Computed values

Within r²SCAN, HfRhGe (hafnium rhodium germanide) [P-62m] ((0001) biaxial strain, ε = +1.5%) is found to have a strain normal to the (0001) plane of -1.807 %. WC-type VN [P-6m2] was studied in revPBE, where its formation energy equals -1.04 eV per atom. As measured, VN (Fm-3m) has a formation enthalpy of -52 kcal/mol (298 K). B2 ScAg [Pm-3m] was studied in optB88-vdW, where its density of states within about 0.2 eV of the Fermi level equals 0.842 states/eV per atom and its mean Fermi velocity equals 4.326 10⁵ m/s. Within GGA-PBEsol, ordered Cd0.5Mg0.5Se [P3m1] is found to have a lowest optical phonon at the zone centre (negative if imaginary) of 42.19 cm⁻¹. Within SCAN, ordered Sr0.5Ca0.5TiO3 [Fm-3m] (remark: doubtful) is found to have a hole mass (harmonic mean over directions) of 1.156 m_e. Within LDA, InTe [P63/mmc] is found to have a formation energy of -0.17 eV per atom. Experimentally, InTe (I4/mcm) has a formation enthalpy of -0.369 eV/atom (298.15 K, direct synthesis in a calorimetric bomb). InAlS3 (indium aluminum sulfide) [R3c] was studied in HSE06@PBE, where its calculated band gap equals 2.32 eV. Ge2BiSb3Se8 [C222] was studied in rev-vdW-DF2 (remark: doubtful: it includes the strain energy of another functional's geometry), where its formation energy equals -0.18 eV per atom. Within HSE, ordered In0.5Al0.5As0.25Sb0.75 [Pmm2] ((100) in-plane biaxial strain of +1.6%, no out-of-plane cell relaxation) is found to have a calculated smallest direct gap of 0.708 eV. Within r²SCAN, Si2GeO6 [C222] (+2% biaxial strain in the (010) plane, other dimensions held) (remark: doubtful) is found to have a hole mass (harmonic mean over directions) of 2.884 m_e. Within GGA-PBEsol, NaLaSn2O6 (sodium lanthanum tin oxide) [P4/mmm] is found to have a volume of 13.2 Å³ per atom. PtNi3Si4 [Pm] was studied in r²SCAN, where its density of states within about 0.2 eV of the Fermi level equals 0.247 states/eV per atom. Sr2RuNbO6 [I4/m] (-3% biaxial strain in the (001) plane) was studied in optB88-vdW, where its density of states within about 0.2 eV of the Fermi level equals 0.335 states/eV per atom, its spin polarisation near the Fermi level equals -77.10 % and its largest spin moment on one atom equals 0.686 μB. V2ScSbO6 [R3] was studied in r²SCAN, where its calculated gap between filled and empty bands at the mesh's k-points, which can be wider than the band gap (0 if under 0.1 eV) equals 0.57 eV. Within GGA-PBE, the Co-Au-In compound CoAuIn2 [Cmmm] is found to have a formation energy of 0.01 eV per atom. Within RPBE, the Mn-Sn compound Mn3Sn [P6_3/mmc] (ferromagnetic (0001) planes stacked antiferromagnetically) is found to have a density of states within about 0.2 eV of the Fermi level of 0.688 states/eV per atom and a largest spin moment on one atom of 2.077 μB. Measurements on Mn3Sn (hexagonal, AB-stacked breathing kagome, P63/mmc) find an ordered moment of 3 μB (for Mn, neutron diffraction).